DFT results

compound  space group  case  method  result  measured
magnesium lead fluoride MgPbF6  P4/mmm  under 4.5 GPa pressure  r2SCAN  lattice parameter along the a axis 4.099 Å; length of lattice vector c 7.926 Å; density 4.309 g/cm^3; mean distance to the closest neighbouring atom 2.011 Å; minimum distance from Pb to its nearest neighbors 2.000 Å; longest Pb bond length in the first coordination shell 2.049 Å  -
sodium manganese indium telluride NaMn2InTe4  I-42m  -  PBEsol  theoretical minimum direct band gap 1.397 eV  -
lithium beryllium arsenide LiBeAs  P63/mmc  -  PBE  V/N 16 Å3/atom  LiBeAs (P4/nmm): volume = 14.57 Å³/atom (diffraction)
cesium chloride (CsCl)  P63/mmc  -  PBEsol  energy difference ΔE vs. the rock salt (B1) structure 44.15 meV per atom  -